Mg3Cd2Se5 (space group I-4m2) by PET-MAD-S 1.6 (machine-learned potential) => volume per atom 27.3 A^3/atom
InAgCaSi2 (space group I-4m2) by r2SCAN => volume per atom 20.9 A^3/atom
MgCa2H6 (space group P-3m1) by OFR2 => volume per atom 10.0 A^3/atom
Zn4Ag2Au4SrBa (space group C2/m), under 6 GPa by PET-OMAD-S (machine-learned potential) => volume per atom 19.1 A^3/atom
AlBN2 (space group Pmn21), +3% isotropic strain within the (100) plane by PET-OMAD-S (machine-learned potential) => volume per atom 8.4 A^3/atom
MgSO4 (space group I-4) by HISS => volume per atom 18.0 A^3/atom [measured: MgSO4 (Pnma): volume 11.30 Å³/atom (4 K, diffraction)]
BaAgP (space group Cmcm) by r2SCAN+rVV10 => volume per atom 25.7 A^3/atom [measured: BaAgP (P63/mmc): volume 25.76 Å³/atom (diffraction)]
ZrYB4 (space group P6/mmm), (2+2) SL by PBEsol => volume per atom 10.9 A^3/atom
Ga2ZnPt2 (space group P-3m1) by HSE06 => volume per atom 16.3 A^3/atom
K4Na2Li2Te3Se (space group Fmm2) by r2SCAN => volume per atom 31.3 A^3/atom
AgLuO2 (space group P63/mmc) by PBEsol+U+D3 => volume per atom 15.3 A^3/atom
ScYB4 (space group P6/mmm) by PBEsol => volume per atom 10.8 A^3/atom
Zn4SbPN6 (space group Cm) by HSE06 => volume per atom 11.7 A^3/atom
SnCdBa (space group P63/mmc) by WC => volume per atom 32.0 A^3/atom
CaZn2AlSi (space group Imm2) by PBEsol => volume per atom 17.9 A^3/atom
Al3Ga2Ta (space group P-4m2) by SevenNet-0 (machine-learned potential) => volume per atom 17.0 A^3/atom
GeSiC (space group P3m1) by HSE06 => volume per atom 14.0 A^3/atom
CrCu3Se4 (space group P-43m) by HSE06 => volume per atom 23.0 A^3/atom
Sn2CaSb (space group P4/mmm) by r2SCAN+D3(BJ) => volume per atom 26.4 A^3/atom
Ca3As2P (space group P-62m) by PBEsol => volume per atom 24.7 A^3/atom
YZnSn2 (space group P4/nmm), +1% biaxial strain in the (001) plane by rev-vdW-DF2 => volume per atom 23.3 A^3/atom
NaSiH (space group P21/m) by r2SCAN => volume per atom 16.8 A^3/atom
RuO2 (space group P42/mnm), uniaxially strained by +1.5% along [100] by PBEsol => volume per atom 10.3 A^3/atom [measured: unstrained RuO2 (P42/mnm): volume 10.46 Å³/atom (diffraction)]
Sc3O (space group P6322) by PBEsol => volume per atom 17.3 A^3/atom
ordered Ge0.375Si0.625C (space group P3m1) by PBEsol => volume per atom 10.9 A^3/atom
ordered In0.8Al0.2N (space group Imm2) by r2SCAN => volume per atom 14.4 A^3/atom
AlIn2YN4 (space group I-4) by PBEsol => volume per atom 14.6 A^3/atom
Cs3As2Cl9 (space group P-3m1) by PBEsol => volume per atom 29.6 A^3/atom
GaIn5As2Sb4 (space group C2), +3% isotropic strain within the (001) plane by HISS => volume per atom 32.1 A^3/atom
SnPt2TiCa (space group I-4m2) by PET-OMat-S (machine-learned potential) => volume per atom 21.1 A^3/atom
ordered Mg0.5Zn1.5Ag (space group P6/mmm) by rev-vdW-DF2 => volume per atom 17.3 A^3/atom
NiAs-type MgO by r2SCAN => volume per atom 9.4 A^3/atom [measured: MgO (Fm-3m): volume 9.34 Å³/atom (296 K, diffraction)]